First-principles data

1. Bi₄CoRh₃Te₄ [No. 146]: r²SCAN+rVV10 formation energy -0.33 eV per atom
2. Ba₃LaZr₂Ti₂N₈ [No. 8]: r²SCAN+rVV10 formation energy -1.61 eV per atom
3. Sr₅Pd₄S [No. 71]: DFT-r2SCAN formation energy -0.94 eV per atom
4. HfZrSb [No. 62]: DFT-r2SCAN formation energy -0.65 eV per atom
5. MnNi₄Be₃ [No. 123]: DFT-r2SCAN formation energy -0.41 eV per atom
6. lithium chromium oxide [No. 62]: DFT-r2SCAN formation energy -2.40 eV per atom
7. Hf₃S₄ [No. 38]: DFT-r2SCAN formation energy -1.69 eV per atom
8. CaScB₃O₇ [No. 4]: DFT-r2SCAN formation energy -3.06 eV per atom
9. BaCu4Al4 [I4/mmm]: DFT-r2SCAN formation energy -0.19 eV per atom
10. Ag₂SnTeSe₂ [No. 36]: HSE06+D3 formation energy -0.20 eV per atom
11. 2H-TaS2 [P63/mmc]: r²SCAN+rVV10 formation energy -1.21 eV per atom; vs experiment: formation enthalpy -1.223 eV/atom (powder, Kubaschewski's thermochemical tables)
12. Na₃TaNb₂O₆ [No. 187]: DFT-r2SCAN formation energy -2.44 eV per atom
13. Bi2O2Se [I4/mmm]: DFT-HSE06 formation energy -0.90 eV per atom; vs experiment: formation enthalpy -437.7 kJ/mol (298 K, temperature dependence of measured decomposition pressure)
14. Tc₆RuPt [No. 187]: DFT-r2SCAN formation energy -0.17 eV per atom
15. Co₃PtBe₄ [No. 123]: DFT-r2SCAN formation energy -0.33 eV per atom
16. CaHf₃B₈ [No. 191]: DFT-r2SCAN formation energy -0.89 eV per atom
17. Nb2BAs [P63/mmc]: DFT-r2SCAN formation energy -0.81 eV per atom
18. 1T-vanadium(II) chloride: HSE06+D3 formation energy -1.86 eV per atom; vs experiment: formation enthalpy -443 kJ/mol, or -1.53 eV/atom (hexagonal)
19. GaNb4N3 [P63/mmc]: DFT-r2SCAN formation energy -0.94 eV per atom
20. Pd₈Ge [No. 139]: DFT-r2SCAN formation energy -0.17 eV per atom
21. Cr₅B₃ [No. 140]: DFT-r2SCAN formation energy -0.28 eV per atom; vs experiment: formation enthalpy -248.9 kJ/mol, or -0.3225 eV/atom (tetragonal, 298 K)
22. NaLi₃CuAgSb₂ [No. 25]: r²SCAN+rVV10 formation energy -0.43 eV per atom
23. CuAu-ordered CuInS2 [P-4m2]: DFT-HSE06 formation energy -0.64 eV per atom; vs experiment: CuInS2 (I-42d): formation enthalpy -221.7 kJ/mol
24. KZnInSbAs [No. 62]: HSE06+D3 formation energy -0.40 eV per atom